Calculated properties

formula, symmetry, case, theory, remark, result, experimental value
HfVSe4, Cmmm, -, HSEsol, -, largest single-site spin moment (m_max) 1.766 Bohr magnetons, -
orthorhombic Co₂NiPt₂CuAl₆, "Pmm2, no. 25", -, GGA-PBEsol, -, maximum first-shell Co–neighbour separation r_max 2.556 Å, -
monoclinic Ba₂LaNbS₆ (barium lanthanum niobium sulfide), "C2/m, no. 12", "(001) biaxial strain, ε = -0.8%", GGA-PBE, -, conduction-band effective mass 0.49 m_0, -
monoclinic TaPt₂S₆ (tantalum platinum sulfide), "C2/m, no. 12", -, r2SCAN+D3(BJ), -, ρ_calc 7.262 g/cm^3; nearest-neighbor distance averaged over all atoms 2.400 Å; unit-cell edge length a 18.02 Å; b-axis lattice constant 3.521 Å; c-axis lattice parameter 5.504 Å; cell angle beta (conventional cell) 90.35 degrees, -
trigonal In₂Ga₃ScN₆ (indium gallium scandium nitride), "P3m1, no. 156", -, PET-OMAD-S (machine-learned potential), -, "elastic stiffness constant C44 54.79 GPa; VRH Poisson's ratio 0.312; longitudinal sound speed in the polycrystalline material 6.348 km s⁻¹; speed of sound (shear waves, polycrystal) 3.318 km s⁻¹; Debye temperature from elastic constants 467.4 K", -
bcc elemental tin, "Im3̄m, no. 229", at a pressure of 0.5 GPa, GGA-PBE, -, atomic volume 27.3 A^3/atom, Sn (I41/amd) at ambient pressure: volume = 27.05 Å³/atom (diffraction)
rock-salt lithium chloride, -, "(110) biaxial strain, ε = +0.8%", GGA-PBEsol, -, static relative permittivity 12.0, unstrained LiCl (Fm-3m): static permittivity = 11.95 (tabulated)
HfSnSi2O8, Immm, -, GGA-PBEsol, -, theoretical energy gap 2.52 eV, -
Ga2AlB3N6, R3, -, rev-vdW-DF2, -, conduction-band effective mass 0.52 m_0, -
trigonal ZrSi₄C₅, "P3m1, no. 156", -, GFN1-xTB (tight binding), -, conduction-band effective mass 1.76 m_0, -
Sn3Ge2Si, Imm2, -, PBE+SOC, doubtful: it includes the strain energy of another functional's geometry, E_form 0.07 eV atom⁻¹, -
rhombohedral Ge₂Bi₂Te₅, "R3m, no. 160", -, rev-vdW-DF2, -, theoretical min. direct gap 0.362 eV, -
rhombohedral ordered Hg₀.₅Zn₀.₅Te, "R3m, no. 160", "(112̄0) biaxial strain, ε = +1%", GGA-PBEsol, -, "strain energy per atom 1.428 meV/atom; average in-plane normal stress (+ tensile, − compressive) 0.778 GPa", -
trigonal ordered In₀.₂₅Al₀.₇₅N, "P3m1, no. 156", -, GW (G0W0@PBE), -, theoretical min. direct gap 2.404 eV, -
orthorhombic In₂Ga₄AlSb₇ (indium gallium aluminum antimonide), "Imm2, no. 44", -, PET-OMat-S+D3(BJ) (machine-learned potential), -, bulk modulus B0 48 GPa, -
Li2TeO3, Cmm2, -, revTPSS, -, theoretical energy gap 2.73 eV, -
trigonal Pb₃Zn₃S₅Te, "P3m1, no. 156", lattice parameters set to Cd₃Zn₃S₅Te values, r²SCAN, -, nearest-neighbor distance averaged over all atoms 2.376 Å; average nearest-neighbor distance at the 4-coordinate Pb site 2.695 Å, -
rhombohedral ZrRuN₂ (zirconium ruthenium nitride), "R3̄m, no. 166", "(0001) biaxial strain, ε = +2%", HSE06@PBE, -, theoretical min. direct gap 1.948 eV, -
rhombohedral Bi₂FeAlO₆ (bismuth iron aluminum oxide), "R3, no. 146", uniaxial strain ∥ [0001]: +3%, SCAN, -, largest single-site spin moment (m_max) 4.059 Bohr magnetons, -
orthorhombic Fe₂NbGe₂ (iron niobium germanide), "Pbcm, no. 57", -, GGA-PBE, -, atomic volume 13.9 A^3/atom, -
monoclinic TiV₂NbO₈ (titanium vanadium niobium oxide), "Pm, no. 6", "(010) biaxial strain, ε = +2%", GGA-PBEsol, -, atomic volume 17.2 A^3/atom, -
rhombohedral GeAs₂STe₃, "R3m, no. 160", -, LDA, -, E_form -0.07 eV atom⁻¹, -
tungsten disulphide (WS₂), -, 2D slab, HSE06@PBE, -, conduction band minimum below the vacuum level 3.35 eV, -
orthorhombic intermetallic NbAlCoNi, "Pmmm, no. 47", lattice parameters set to NbRuCoNi values, GGA-PBEsol, -, magnetic moment per atom 0.00 μ_B/atom, -